Compound	Space group	System	Functional	Remark	Result	measured
B1 potassium bromide	-	-	LDA	without LO-TO splitting	highest zone-center phonon 130 cm⁻¹	KBr (Fm-3m): highest zone-centre phonon 115 cm⁻¹ (film, far-infrared transmission)
PtRb2Ge2	P-3m1	-	PBEsol	-	theoretical band gap 0.0 eV	-
CsCl-type AgSc	-	uniaxial [001] strain of +3%, laterally clamped	PBE	-	resistivity times mean free path, ρλ (in the basal plane) 11.17 10⁻¹⁶ Ω m²; resistivity times mean free path, ρλ (along c) 10.36 10⁻¹⁶ Ω m²; energy relative to the unstrained cell 4.540 meV/atom; uniaxial stress, positive in tension 2.601 GPa	-
wurtzite BP	P63mc	at 8 GPa	PET-OMAD-S (machine-learned potential)	-	elastic constant C44 118.7 GPa; Poisson's ratio (Hill average) 0.208; longitudinal speed of sound in a polycrystal 10.98 km/s; transverse speed of sound in a polycrystal 6.672 km/s; elastic Debye temperature 985.3 K	BP (F-43m) at ambient pressure: Poisson's ratio 0.15 (polycrystal, derived from nanoindentation modulus and X-ray bulk modulus); BP (adamantine, F-43m) at ambient pressure: Debye temperature 975 K (single crystal)
NiLiH2	P4/mmm	-	PET-OMAD-S (machine-learned potential)	-	transverse speed of sound in a polycrystal 4.484 km/s; elastic Debye temperature 806.0 K	-
3C-SiC	F-43m	+2% uniaxial strain along [110]	PBEsol	-	density 3.161 g/cm³; mean distance to the nearest neighbour 1.891 Å; shortest distance from Si to its first shell of neighbours 1.891 Å; longest distance from Si to its first shell of neighbours 1.906 Å; mean transverse strain -0.326 %	unstrained SiC (3C, F-43m): density 3.2 g/cm³ (300 K)
cubic Laves phase LaAl2	Fd-3m	-	PBEsol	without LO-TO splitting	highest zone-center phonon 330 cm⁻¹	-
NaNCO	R3m	under biaxial strain of -1.5% in the (0001) plane	MACE-MPA-0 (machine-learned potential)	-	volume 15 Å³ per atom	unstrained NaNCO (R3m): volume 13.93 Å³/atom (diffraction)
LaYCu2O4	P2/m	-	LDA	-	electron effective mass 0.63 electron masses	-
antifluorite Rb2Se	Fm-3m	-	PBEsol	-	bulk modulus 15 GPa	-
CdBa	Pm-3m	-	PBEsol	-	electron-phonon coupling constant λ 0.429; electrons' mean free path at 300 K 6.800 nm	-
GaNi2Hf	Fm-3m	-	PET-OMAD-S (machine-learned potential)	without LO-TO splitting	highest zone-center phonon 193 cm⁻¹	-